Calculated properties

Formula	Symmetry	System	Theory	Remark	Result	observed
BaCeMn2O6	P4/mmm	-	HSE	doubtful: it includes the strain energy of another functional's geometry	formation enthalpy -2.51 eV/atom	-
orthorhombic Ca$_{7}$In$_{3}$O$_{2}$ (calcium indium oxide)	Cmmm	at 1.5 GPa	SCAN+rVV10	-	average DOS within approximately ±0.4 eV of the Fermi level 0.306 states/eV per atom	-
monoclinic Sn$_{2}$H$_{4}$O$_{2}$SSe	Pc	-	r2SCAN+rVV10	-	CBM effective mass 0.85 m_0	-
tetragonal BeOsSi (beryllium osmium silicide)	I4mm	-	GGA-PBEsol	without LO-TO splitting	top zone-centre optical mode 581 cm^-1	-
trigonal Ba$_{3}$CaIr$_{2}$O$_{8}$ (barium calcium iridium oxide)	P$\bar{3}$m1	-	MS-B86bl	doubtful: it includes the strain energy of another functional's geometry	formation enthalpy -1.57 eV/atom	-
ferroelectric perovskite CdTiO$_{3}$	Pna2$_{1}$	-2.25% (010) biaxial strain	r2SCAN+rVV10	-	volume per atom 10.7 Å³ per atom	unstrained CdTiO3 (Pna21): volume 11.03 Å³/atom (diffraction)
tetragonal Zr-Pt-Ni compound ZrPt$_{2}$Ni	I4/mmm	-	PBEsol+SOC	-	average DOS within approximately ±0.2 eV of the Fermi level 0.546 states/eV per atom	-
cubic LaAlO$_{3}$	-	-	RS-DDH	-	calculated smallest valence-to-conduction band gap at the same k-point 5.429 eV	LaAlO3 (R-3c): band gap 5.6 eV (single crystal, optical measurement)
RbIBr2	R-3m	+1.2% uniaxial strain along [0001]	DFT-LDA	-	hole effective mass (harmonic mean over directions) 1.576 m_0; energy difference ΔE with respect to the unstrained lattice 0.194 meV/atom; axial stress under uniaxial loading (tensile positive) 0.102 GPa	-
ScCo2	Fd-3m	-	MACE-MPA-0 (machine-learned potential)	-	polycrystalline shear modulus in the Voigt-Reuss-Hill approximation 51.50 GPa; E$_{Hill}$ 138.0 GPa; stiffness matrix element C11 196.0 GPa; stiffness matrix element C12 117.1 GPa; stiffness matrix element C44 61.55 GPa; Hill-averaged Poisson ratio 0.340	-
orthorhombic Au-Ni-In compound AuNi$_{4}$In	Cmmm	-	HLE17	-	average DOS within approximately ±0.2 eV of the Fermi level 0.856 states/eV per atom	-
orthorhombic Mn-Co-Tl compound MnCo$_{5}$Tl$_{6}$	Cmmm	+2% (001) biaxial strain	GGA-PBEsol	-	net magnetic moment μ 0.64 μ_B/atom	-
tetragonal Ta-Co-Al compound Ta$_{2}$Co$_{2}$Al	P4/mbm	-1.5% (001) biaxial strain	MS-B86bl	-	volume per atom 14.0 Å³ per atom	-
hexagonal Sc-Ir-Cd compound Sc$_{3}$Ir$_{2}$Cd$_{3}$	P$\bar{6}$2m	-	MACE-MPA-0 (machine-learned potential)	-	frequency of the lowest Γ-point optical mode (negative values denote imaginary frequencies) 65.13 cm^-1	-
orthorhombic Cd$_{3}$S$_{2}$Te	Immm	-	GGA-PBEsol	-	volume per atom 22.2 Å³ per atom	-
PtCd2Ag2	Cm	-	AM05	doubtful: it includes the strain energy of another functional's geometry	formation enthalpy -0.12 eV/atom	-
monoclinic C$_{4}$H$_{9}$PO$_{4}$S	Pc	-	HSE06+D3	-	calculated energy gap 5.35 eV	-
tetragonal Zn$_{2}$Cd$_{2}$SSe$_{3}$	P$\bar{4}$2$_{1}$m	cell parameters taken from Mg$_{2}$Zn$_{2}$SSe$_{3}$	DFT-LDA	-	calculated energy gap 1.03 eV	-
trigonal InAl$_{3}$SbAs$_{3}$	P3m1	(0001) plane strained biaxially by +2%, remaining dimensions unchanged	HSE	-	average distance from each atom to its closest neighbor 2.521 Å; shortest In–neighbor distance in the first coordination shell 2.629 Å; first-shell In bond distance (max.) 2.840 Å	-
tetragonal CTe$_{2}$	P4$_{2}$/mnm	at 0.5 GPa	TM	-	calculated energy gap 0.91 eV	-
triclinic C$_{10}$H$_{4}$N$_{2}$S$_{2}$	P$\bar{1}$	+0.5% (010) biaxial strain	r2SCAN+D3(BJ)	doubtful	CBM effective mass 2.12 m_0	-
monoclinic SbS$_{2}$	C2/m	+1.5% (001) biaxial strain	DFT-LDA	-	CBM effective mass 0.76 m_0	-
tetragonal In$_{2}$AsSb$_{2}$P$_{5}$	I$\bar{4}$m2	-	r²SCAN	-	formation enthalpy 0.16 eV/atom	-
monoclinic KInP$_{2}$S$_{7}$	C2	-	HSE	doubtful	CBM effective mass 1.27 m_0	-